Calculated properties

barium fluorotitanate (space group R$\bar{3}$m, No. 166), +1.2% uniaxial strain along [11-20]
functional: r²SCAN
static dielectric constant ε$_{0}$: 10.7

Ba2ScAsO6 (space group Fm-3m)
functional: PBEsol
static dielectric constant ε$_{0}$: 24.1

scheelite-type lutetium vanadate, +2.4% biaxial strain in the (110) plane, other dimensions held
functional: r²SCAN
static dielectric constant ε$_{0}$: 18.2

Zn$_{2}$CdSSe$_{2}$ (space group Cm, No. 8), +2% uniaxial strain along [100]
functional: PBEsol
remark: doubtful
static dielectric constant ε$_{0}$: 10.6

ordered MgS$_{0.6}$Se$_{0.4}$ (space group Cm, No. 8), -2.4% biaxial strain in the (001) plane
functional: r²SCAN
static dielectric constant ε$_{0}$: 6.4

fergusonite lanthanum orthoniobate, -0.8% uniaxial strain along [001]
functional: r²SCAN
static dielectric constant ε$_{0}$: 24.0
experiment: unstrained LaNbO4 (C2/c): static permittivity 19.3 (powder, microwave dielectric measurement)

ordered Sr$_{0.8}$Ba$_{0.2}$S (space group I4/mmm, No. 139)
functional: PBEsol
static dielectric constant ε$_{0}$: 12.6

MgInF$_{3}$ (space group Pm$\bar{3}$m, No. 221)
functional: PBEsol
remark: doubtful: two programs disagree under PBEsol
static dielectric constant ε$_{0}$: 52.7

CsHF (space group C2/m, No. 12), +1.5% uniaxial strain along [100], other dimensions held
functional: r²SCAN
static dielectric constant ε$_{0}$: 5.8

SnCdMgS$_{3}$ (space group P3m1, No. 156)
functional: r2SCAN+D3(BJ)
static dielectric constant ε$_{0}$: 52.4

gallia (space group Pbcn, No. 60)
functional: r²SCAN
static dielectric constant ε$_{0}$: 15.8
experiment: Ga2O3 (β, monoclinic, C2/m): static permittivity 10

ScAlO3 (space group R3c)
functional: PBEsol
static dielectric constant ε$_{0}$: 15.3

BiLaNa$_{2}$Se$_{4}$ (space group P2/m, No. 10)
functional: PBEsol
static dielectric constant ε$_{0}$: 26.1

Li2O (space group Pnma), +0.5% uniaxial strain along [010]
functional: r2SCAN+D4
static dielectric constant ε$_{0}$: 13.0
experiment: Li2O (Fm-3m): static permittivity 8.06 (by infrared reflectivity, on a single crystal)

ZnBeMgTe$_{3}$ (space group P3m1, No. 156)
functional: PBEsol
static dielectric constant ε$_{0}$: 9.5

GaInRbCsO$_{4}$ (space group I$\bar{4}$, No. 82)
functional: PBEsol
static dielectric constant ε$_{0}$: 11.9

CdNa$_{2}$GeSe$_{3}$S (space group Cm, No. 8)
functional: PBEsol
static dielectric constant ε$_{0}$: 14.5

scheelite LuNbO4 (space group I41/a), -0.5% biaxial strain in the (001) plane
functional: r²SCAN
static dielectric constant ε$_{0}$: 20.7
experiment: unstrained LuNbO4 (C2/c): static permittivity 17.4 (ceramic, microwave frequency (GHz))

MgZnSe2 (space group Pmn21)
functional: PBEsol
static dielectric constant ε$_{0}$: 8.6

MgIn2PbCl6 (space group R3)
functional: PBEsol
static dielectric constant ε$_{0}$: 20.3

Ge2N2O (space group Cmc21), +1.6% biaxial strain in the (001) plane
functional: r²SCAN
static dielectric constant ε$_{0}$: 7.2

BiScO$_{3}$ (space group Cc, No. 9), +3% biaxial strain in the (100) plane
functional: r²SCAN
static dielectric constant ε$_{0}$: 34.0

Li2NaTaS4 (space group P-42m), +3% biaxial strain in the (001) plane
functional: r²SCAN
static dielectric constant ε$_{0}$: 3.7

InGa$_{5}$N$_{6}$ (space group P3m1, No. 156)
functional: PBEsol
remark: doubtful
static dielectric constant ε$_{0}$: 11.6